{"formula": "LiPdCuAs", "sg": "F-43m", "xc": "r2SCAN meta-GGA", "formation enthalpy [eV per atom]": -0.34}
{"formula": "δ′-NTi2", "experiment": "NTi2 (P42/mnm): formation enthalpy = -397.4 kJ/mol (handbook value quoted as experimental)", "xc": "DFT (PBEsol)", "formation enthalpy [eV per atom]": -1.44}
{"formula": "AsGe2Hf3Rh3", "sg": "#189", "xc": "r2SCAN meta-GGA", "formation enthalpy [eV per atom]": -0.94}
{"formula": "MgIn2Te4", "sg": "Pmn21", "xc": "r2SCAN+rVV10", "formation enthalpy [eV per atom]": -0.60}